{"compound": "Cl2 H1 Pr1", "space_group": "P63/mmc, #194", "method": "HSE06", "remark": "4f levels left out", "calculated band gap E_g [eV]": 5.35}
{"compound": "Ba3 O9 Sm4", "space_group": "R3, #146", "method": "r2SCAN", "remark": "4f moments left out", "magnetization M [μB per atom]": 0.00}
{"compound": "Rb2NbSCl5", "space_group": "I4mm", "method": "the Bethe-Salpeter equation (on r2SCAN's bands)", "Bethe-Salpeter binding energy E_b of the first singlet exciton [eV]": 1.778, "first bright exciton energy above S_1 [meV]": 707, "total oscillator strength f_tot of the first bright exciton [per nm³]": 0.21, "lowest bright exciton oscillator strength for optimally polarised light [per nm³]": 0.3, "energy of the lowest singlet exciton relative to the lowest triplet [meV]": 234.1}
{"compound": "Ba2 Ga1 H1 Sn3", "space_group": "P3m1, #156", "method": "r2SCAN", "theoretical density [g/cc]": 5.68, "energy above the convex hull of competing phases [meV per atom]": 9}
{"compound": "Cr1 I6 Li1 Rb2", "space_group": "P-3m1, #164", "method": "r2SCAN", "calculated band gap E_g [eV]": 1.39}
{"compound": "Al1 Br1 Se1", "space_group": "Pnnm, #58", "method": "HSE06+D3", "calculated smallest direct gap [eV]": 4.05, "theoretical density [g/cc]": 3.76, "energy above the convex hull of competing phases [meV per atom]": 17, "expt.": "Al1 Br1 Se1 (monoclinic, P21/m): density 2.98 g/cm³"}
{"compound": "Co2 O5 Sr2", "space_group": "Ima2, #46", "method": "r2SCAN", "theoretical density [g/cc]": 5.30, "energy above the convex hull of competing phases [meV per atom]": 35, "energy of cohesion [eV atom⁻¹]": 5.13, "N(E_F) [per eV per atom]": 0.20}
{"compound": "Cl2 H1 La1", "space_group": "P63/mmc, #194", "method": "the Bethe-Salpeter equation (on r2SCAN's bands)", "Bethe-Salpeter binding energy E_b of the first singlet exciton [eV]": 1.811, "first bright exciton energy above S_1 [meV]": 0.000, "total oscillator strength f_tot of the first bright exciton [per nm³]": 2.43, "energy of the lowest singlet exciton relative to the lowest triplet [meV]": 151.6}
{"compound": "Ir4 Li3 Pd2 Tc3", "space_group": "P-6m2, #187", "method": "r2SCAN", "bulk modulus K [GPa]": 173}
{"compound": "Cd2 Mg1 O6 W1", "space_group": "R3, #146", "method": "HSEsol", "formation enthalpy [eV atom⁻¹]": -1.93}
{"compound": "As2 Ba1 Cd2", "space_group": "I4/mmm, #139", "method": "HSE06", "calculated band gap E_g [eV]": 0.41, "expt.": "As2 Ba1 Cd2 (CaAl2Si2-type trigonal, P-3m1): band gap 0.4 eV (ceramic, four-probe electrical resistivity versus temperature)"}
{"compound": "Cs2 F6 Nb1", "space_group": "C2/m, #12", "method": "PBE", "largest atom-resolved magnetic moment [Bohr magnetons]": 0.46, "magnetization [T]": 0.06, "energy by which FM order is favored over the best competing order [meV per magnetic atom]": 0.0}